DFT results

According to PBEsol, Li4PbO4 (lithium orthoplumbate) in Cmcm has an average volume per atom of 10.9 Å³/atom. Measurements on it find a volume of 10.99 Å³/atom (diffraction).
At the r2SCAN level, LiCu3Se3 in R-3m shows an average volume per atom of 18.3 Å³/atom.
According to r2SCAN, La2Ti2SiO9 in C2/m has an average volume per atom of 12.5 Å³/atom. Experimentally, it has a volume of 12.42 Å³/atom (diffraction).
At the r2SCAN+U level, KFe3Nb4O12 in Im-3 shows an average volume per atom of 11.5 Å³/atom.
At the r2SCAN level, HfTa2B7 in P-1 shows an average volume per atom of 9.6 Å³/atom.
According to r2SCAN, La3Sb2Te in Immm has an average volume per atom of 34.9 Å³/atom.
According to r2SCAN+D4, LaTeI in P21/c has an average volume per atom of 39.7 Å³/atom.
According to r2SCAN, Ca2B6O11 in P4bm has an average volume per atom of 8.7 Å³/atom.
According to r2SCAN+D4, NbSe2Br2 in C2/m has an average volume per atom of 26.2 Å³/atom. In experiments on it, the volume is 25.58 Å³/atom (293 K, diffraction).
According to r2SCAN, Lu4Zr3O12 in R3 has an average volume per atom of 12.6 Å³/atom.
According to r2SCAN, Sc6ZnGaO2 in Fm-3m has an average volume per atom of 16.3 Å³/atom.
At the r2SCAN level, BaEu2HfO6 in C2/m shows an average volume per atom of 19.1 Å³/atom.
At the PBE level, Na2Mn3Cl8 in R-3m shows an average volume per atom of 24.7 Å³/atom. Experimentally, it has a volume of 24.19 Å³/atom (diffraction).
According to r2SCAN, KScF4 (potassium tetrafluoroscandate) in P4/mmm has an average volume per atom of 17.8 Å³/atom. In the lab, KScF4 (C2/m) shows a volume of 16.71 Å³/atom (293 K, diffraction).
According to PBE, Sc3SnO in Pm-3m has an average volume per atom of 17.6 Å³/atom.
At the r2SCAN level, TiFeCo2P2 in I-42d shows an average volume per atom of 13.0 Å³/atom.